DFT results

[DFT (PBEsol)] wurtzite InAs (remark: without LO-TO splitting): ω_max(Γ) = 210 1/cm; vs observed: InAs (P63mc): highest zone-centre phonon 217.2 cm⁻¹ (nanostructure, 78 K, Raman scattering)
[DFT (PBE)] Zr3Hf3N8 (Imm2, orthorhombic) (remark: without LO-TO splitting): ω_max(Γ) = 774 1/cm
[PET-OMat-S+D3(BJ) (machine-learned potential)] WMoTe4 (P-6m2) (remark: without LO-TO splitting): ω_max(Γ) = 288 1/cm
[PET-MAD-S 1.6+D3(BJ) (machine-learned potential)] WSTe (P-6m2, hexagonal), -1.2% biaxial strain in the (0001) plane (remark: without LO-TO splitting): ω_max(Γ) = 417 1/cm